First-principles data

Task: estimate the HSE06 hybrid DFT result for tetragonal KRbRuO₂Cl₄ (I4̄m2, No. 119) (remark: doubtful: it includes the strain energy of another functional's geometry).
Answer: ΔE_mix vs. I4/mmm Rb₂RuO₂Cl₄ and I4/mmm K₂RuO₂Cl₄ 1.962 meV/atom

Q: What does DFT-LDA give for Al2B3As3Sb2 (Imm2) (at 16 GPa)?
A: The atomic volume is 16 Å³ per atom.

Task: estimate the DFT (PBEsol) result for orthorhombic RbAsH₂ (Imm2, No. 44).
Answer: hole eff. mass (directional harmonic avg.) 0.488 m₀

Task: estimate the r2SCAN meta-GGA result for tetragonal CuAgZnGeS₄ (I4̄, No. 82) (under +1.12% shear between [110] and [001]) (remark: without LO-TO splitting).
Answer: top zone-centre optical mode 366 cm-1

Task: estimate the HSE06 hybrid DFT result for rhombohedral Ti₂InN (R3m, No. 160) (remark: without LO-TO splitting).
Answer: top zone-centre optical mode 582 cm-1

Task: estimate the DFT (PBEsol) result for hexagonal AuAl (P6/mmm, No. 191).
Answer: DOS near EF (about ±0.2 eV) 0.367 states/eV per atom

Task: estimate the DFT (PBEsol) result for rhombohedral ordered Cd₀.₄Hg₀.₆S (R3m, No. 160) (remark: without LO-TO splitting).
Answer: top zone-centre optical mode 288 cm-1

Task: estimate the PET-MAD-S 1.6 (machine-learned potential) result for tetragonal Cu₃BiS₄ (I4̄2m, No. 121).
Answer: E_f -0.3 eV atom⁻¹

Task: estimate the r2SCAN+rVV10 result for rhombohedral SnTe (R3̄m, No. 166) (+1.5% equibiaxial strain in (0001)).
Answer: atomic volume 34 Å³ per atom
As measured, unstrained SnTe (Fm-3m) has a volume of 31.55 Å³/atom (diffraction).

Task: estimate the HSE06 hybrid DFT result for tetragonal AgIn₄AlSe₈ (P4̄2m, No. 111).
Answer: calculated band-gap energy 1.4 eV

Q: What does PET-OMAD-S (machine-learned potential) give for CaHfN2 (R-3m)?
A: The stiffness matrix element C44 is 122.8 GPa, the Poisson's ratio νH in the Hill approximation is 0.180, the isotropic aggregate VP is 6.620 km s⁻¹, the polycrystalline shear wave velocity is 4.136 km s⁻¹ and the Debye characteristic temperature from elastic data is 581.2 K.

Task: estimate the DFT (PBEsol) result for tetragonal ZnWO₄ (I4₁/a, No. 88) (remark: doubtful: it relaxed to a cell whose proportions differ from the given one's by over 8%).
Answer: atomic volume 11 Å³ per atom
When ZnWO4 (P2/c) is measured, the volume is 11.07 Å³/atom (293 K, diffraction).

Q: What does HSE06 hybrid DFT give for Zr2InS4 (P2/m)?
A: The atomic volume is 26 Å³ per atom.

Task: estimate the SevenNet-0 (machine-learned potential) result for tetragonal Ni₂AuAl (P4/mmm, No. 123) (at the lattice parameters of Ni₂AuGa) (remark: without LO-TO splitting).
Answer: top zone-centre optical mode 246 cm-1

Q: What does DFT (PBEsol) give for SnGeO4 (I-4m2)?
A: The calculated smallest valence-to-conduction band gap at the same k-point is 1.870 eV.

Q: What does HSE12s give for trigonal Na₂PdC₂ (P3̄m1, No. 164)?
A: The calculated smallest valence-to-conduction band gap at the same k-point is 1.853 eV.
Experimentally, it has a smallest direct gap of 2.09 eV (powder, diffuse reflectance).